First-principles data

Crystal  Space group  Theory  Result  observed
tetragonal V₂OSe₂  #139  r2SCAN+rVV10  G 37 GPa; modulus of elasticity 88 GPa  -
orthorhombic LiMnFeO₄  #74  r2SCAN+U  highest magnetic moment on any atom 3.98 Bohr magnetons; J_s 0.33 T; ferromagnetic stabilization energy relative to the lowest competing magnetic order -34 meV per magnetic atom  -
orthorhombic RbMoRe₂As₃  #71  r2SCAN+rVV10  volume per atom 23.6 Å3/atom  -
rhombohedral Sn₂RuBr₆  #148  vdW-DF-cx  volume per atom 28.9 Å3/atom  -
hexagonal Li₁₁Sr₂O₃N₃  #187  r²SCAN  volumetric mass density 2.90 g/cc; crystal binding energy relative to isolated atoms 3.48 eV per atom  -
tetragonal rubidium tetrachloromanganate(II)  #139  r2SCAN+rVV10  volume per atom 28.7 Å3/atom  volume = 29.40 Å³/atom (diffraction)
tetragonal Tl₂HgSnTe₄  #121  HSE06  theoretical bandgap 0.76 eV  -
monoclinic Cs₃RbNi₂O₆  #6  r2SCAN+U  volumetric mass density 4.47 g/cc; energy above the lowest-energy combination of other phases 96 meV per atom  -